[DFT-HSE06] ZnGe2HfO5 (P3m1, #156) (remark: doubtful: the step to a band edge, which was taken from another method's bands, may not hold here): calculated lowest direct band-gap energy E_dir = 1.458 eV
[DFT-PBE] Mn15V8B6 (Fm-3m, #225): maximum local spin moment = 1.600 Bohr magnetons
[SevenNet-0+D3(BJ) (machine-learned potential)] Ca2OCl2 (Cmmm, #65): lowest ω_opt(Γ) (< 0 if imaginary) = -56.16 cm⁻¹
[PBE+U] Ni2ScF8 (I-42m, #121): formation enthalpy = -2.79 eV atom⁻¹
[PBE0] Ti2ScKO6 (Amm2, #38): calculated lowest direct band-gap energy E_dir = 5.406 eV
[DFT-PBEsol] VZrHfN3 (Imm2, #44): D(E) averaged from about 0.2 eV below to about 0.2 eV above EF = 0.397 states/eV per atom
[DFT-PBEsol] Al3In2As5 (C2, #5), -1.5% biaxial strain in the (001) plane: hole effective mass (harmonic mean over directions) = 0.187 mₑ, strain-induced change in total energy = 4.045 meV atom⁻¹, average in-plane stress (σxx + σyy)/2 (tensile > 0) = -1.746 GPa
[DFT-PBE] GeSSe, nanosheet: lowest ω_opt(Γ) (< 0 if imaginary) = 126.2 cm⁻¹
[SevenNet-0 (machine-learned potential)] AlV4Te8 (F-43m, #216): volume per atom = 27.5 A^3/atom
[SevenNet-l3i5+D3(BJ) (machine-learned potential)] Na3AsSe3 (R3c): elastic modulus C44 = 10.84 GPa, Poisson's ratio (Voigt–Reuss–Hill average) = 0.321, longitudinal sound velocity vl (polycrystalline) = 3.192 km/s, shear sound speed (polycrystalline) = 1.639 km/s, Debye temperature from elastic constants = 189.8 K
[HSE06@PBE] Ge2ZrSnO6 (R3m, #160), at 9 GPa: calculated lowest direct band-gap energy E_dir = 4.188 eV
[DFT (LDA)] GaBAsSb (R3m, #160), at 2.5 GPa: a-axis length = 3.242 Å, lattice parameter c = 24.33 Å, crystal density = 6.236 g cm⁻³, mean nearest-neighbour distance = 2.214 Å, shortest As–neighbor distance in the first coordination shell = 1.982 Å, maximum first-shell bond length around arsenic = 1.982 Å
[PBE+D3(BJ)] 2H-tungsten diselenide (P6_3/mmc, #194): volume per atom = 19.9 A^3/atom [experiment: volume = 20.26 Å³/atom (diffraction)]
[PBE+U] CoCr3Zn2O8 (C2/m, #12): magnetization M = 0.21 Bohr magnetons per atom
[DFT (LDA)] TiSrO2Se (Pmm2, #25), at 5 GPa (remark: without LO-TO splitting): highest-frequency Γ mode without LO–TO splitting = 716 cm⁻¹
[DFT-PBEsol] GaInMg3O6 (R3m, #160), -3% uniaxial strain along [0001]: mean ε_trans = 0.917 %
[DFT-PBEsol] AgAuMg2 (Fm-3m, #225): lowest ω_opt(Γ) (< 0 if imaginary) = 78.63 cm⁻¹
[PET-OMat-S (machine-learned potential)] cubic STO, -1.5% uniaxial strain along [001]: strain-induced change in total energy = 2.426 meV atom⁻¹, uniaxial stress (+ tensile, − compressive) = -4.277 GPa
[TPSS] PtPdGeSi (P21/m), -0.5% biaxial strain in the (100) plane: D(E) averaged from about 0.2 eV below to about 0.2 eV above EF = 0.263 states/eV per atom, strain-induced change in total energy = 0.564 meV atom⁻¹, average in-plane stress (σxx + σyy)/2 (tensile > 0) = -1.098 GPa
[PET-MAD-S 1.6 (machine-learned potential)] PbCdSc4 (P-6m2, #187), +1% uniaxial strain along [1-100]: volume per atom = 23.2 A^3/atom
[DFT-PBEsol] Ru4GeSi3 (R3, #146), -2% biaxial strain in the (0001) plane (remark: without LO-TO splitting): highest-frequency Γ mode without LO–TO splitting = 456 cm⁻¹
[DFT-r2SCAN] Co3PbN (Pm-3m) (remark: doubtful): formation enthalpy = 0.22 eV atom⁻¹
[DFT-PBE] NbLi7O6 (R3, #146), +3% biaxial strain in the (10-10) plane (remark: doubtful): electron effective mass m* = 2.60 mₑ
[optB88-vdW] beta-quartz germania, at 4 GPa: volume per atom = 15.9 A^3/atom [experiment: GeO2 (P42/mnm) at ambient pressure: volume = 9.21 Å³/atom (diffraction)]
[PET-OMat-S (machine-learned potential)] ZnPbSSe (P3m1, #156): elastic modulus C11 = 53.93 GPa, elastic modulus C12 = 25.05 GPa, elastic modulus C13 = 26.23 GPa, elastic modulus C33 = 55.68 GPa, elastic modulus C44 = -14.81 GPa
[DFT-r2SCAN] HfZrSnS6 (P3m1): D(E) averaged from about 0.2 eV below to about 0.2 eV above EF = 0.360 states/eV per atom
[MACE-MPA-0 (machine-learned potential)] NiMnFe2 (P3m1, #156): lowest ω_opt(Γ) (< 0 if imaginary) = 80.02 cm⁻¹
[DFT-PBEsol] Th2Sn3Bi3 (R-3m): volume per atom = 27.5 A^3/atom
[DFT-PBEsol] Cd5S3Se2 (I-4m2, #119): K0 = 58 GPa
[DFT-r2SCAN] TiSiO4 (P-3m1): volume per atom = 20.2 A^3/atom
[DFT-PBE] ScAlP2 (P3m1): volume per atom = 23.5 A^3/atom
[DFT (LDA)] elpasolite Cs2LiYCl6 (Fm-3m): calculated band gap = 4.70 eV [experiment: band gap = 7.5 eV (estimate from optical spectroscopy)]